DFT results

## lutetium tetraboride (LuB₄) (space group P4/mbm), no spin
r2SCAN+rVV10 results
V/N: 9.7 Å3/atom

## MgZn₁₅Be₁₆Te₃₂ (space group I-4m2)
HSEsol results
V/N: 25.0 Å3/atom

## yttrium oxyorthogermanate (Y₂GeO₅) (space group C2/c)
DFT (r2SCAN) results
V/N: 14.1 Å3/atom
experimental value: volume 14.09 Å³/atom (300 K, diffraction)

## Ba₄LaO₄N (space group I4)
DFT (r2SCAN) results
V/N: 20.9 Å3/atom

## MgSb₄Te₇ (space group P-3m1)
vdW-DF3-opt2 results
V/N: 31.6 Å3/atom

## CaVO₂ (space group R-3m)
DFT (r2SCAN) results
V/N: 11.5 Å3/atom

## Ni₇InS₁₆ (space group R-3)
DFT (r2SCAN) results
V/N: 16.0 Å3/atom

## Mn₂Co₃Al (space group P-3m1)
DFT (r2SCAN) results
V/N: 11.4 Å3/atom

## PrInTe2 (space group R-3m)
r2SCAN+rVV10 results
V/N: 35.5 Å3/atom

## HfNb₂C₂N (space group Immm)
DFT (r2SCAN) results
V/N: 11.5 Å3/atom

## Ti₂NiRhSb₂ (space group R3m)
r2SCAN+rVV10 results
V/N: 18.0 Å3/atom

## Sc₆CoNi₂ (space group I4/mcm)
DFT (r2SCAN) results
V/N: 18.9 Å3/atom